cubic zirconium(IV) oxide (Fm-3m, no. 225) by GW (G0W0 from LDA) → calculated smallest direct gap 5.233 eV [experimental value: ZrO2 (monoclinic, P21/c): smallest direct gap 5.3 eV (electron energy loss spectroscopy)]
GeSSe, two-dimensional structure, on the lattice of SnSSe by HSE06@PBE → calculated smallest direct gap 1.399 eV
B3N2P (P3m1, no. 156) by GFN1-xTB (tight binding) → calculated smallest direct gap 2.121 eV
Na2ClBr (R-3m, no. 166), +2% biaxial strain in the (10-10) plane, other dimensions held by PBE0@PBE → calculated smallest direct gap 5.926 eV
fluorite ceric oxide, +0.5% biaxial strain in the (001) plane by PBE+D3 → calculated smallest direct gap 1.954 eV [experimental value: unstrained CeO2 (cubic fluorite, Fm-3m): smallest direct gap 3.27 eV (powder, UV-vis absorption)]
ZrSnO4 (C2, no. 5), +1.5% biaxial strain in the (001) plane, other dimensions held by DFT-r2SCAN (remark: doubtful: a control may not isolate what it is meant to, or may not be quite as described) → calculated smallest direct gap 3.224 eV
wurtzite aluminium antimonide by HSEsol → calculated smallest direct gap 1.643 eV [experimental value: AlSb (F-43m): smallest direct gap 2.15 eV]
MgH2MoO5 (P-1, no. 2), +2% uniaxial strain along [001] by DFT-PBE → calculated smallest direct gap 4.102 eV
HfGeSi4N8 (F-43m, no. 216) by B3LYP → calculated smallest direct gap 5.073 eV
GeSi5 (P3m1, no. 156), +2.25% biaxial strain in the (0001) plane by GW (G0W0 from PBE) → calculated smallest direct gap 1.413 eV
ScAlN2 (P3m1, no. 156), +3.6% uniaxial strain along [11-20], other dimensions held by DFT-r2SCAN → calculated smallest direct gap 3.628 eV
HfTiO4 (hafnium titanate) (P-4m2, no. 115), on the lattice of HfZrO4 by DFT-HSE06 → calculated smallest direct gap 3.775 eV
TiSiO4 (titanium orthosilicate) (Cmmm, no. 65) by r²SCAN0 → calculated smallest direct gap 3.747 eV
SiC7 (P-43m, no. 215) by DFT-HSE06 → calculated smallest direct gap 4.405 eV
InAlO3 (Imma) by GW (G0W0 from PBE) → calculated smallest direct gap 3.502 eV
Zn2SnGeO6 (R3, no. 146) by GW (G0W0 from PBE) → calculated smallest direct gap 2.612 eV
CaPbZr2O6 (P4/mmm, no. 123) by DFT-HSE06 → calculated smallest direct gap 4.057 eV
ZrSi2O6 (C2, no. 5), -2% uniaxial strain along [100] by HSE06@PBE → calculated smallest direct gap 7.088 eV
Ga2AlN3 (Imm2, no. 44), +2% uniaxial strain along [010], other dimensions held by r²SCAN+rVV10+SOC → calculated smallest direct gap 2.755 eV [experimental value: Ga2AlN3 (alloy, P63mc): band gap 4.09 eV (film, photoluminescence peak)]
Na2La2Si3O10 (I4/mmm), -2.4% biaxial strain in the (001) plane, other dimensions held by B3LYP → calculated smallest direct gap 5.555 eV
Al3SbAs2 (P3m1) by HSE06@PBE → calculated smallest direct gap 1.238 eV
cubic sodium wolframate, +1.6% biaxial strain in the (001) plane by HSE06@PBE → calculated smallest direct gap 6.391 eV
AlN (aluminium nitride) (Fm-3m, no. 225), +0.8% biaxial strain in the (111) plane by GLLB-SC → calculated smallest direct gap 7.675 eV [experimental value: AlN (F-43m): smallest direct gap 5.93 eV (film, spectroscopic ellipsometry)]
MoSeTe, two-dimensional structure by DFT-HSE06 → calculated smallest direct gap 1.852 eV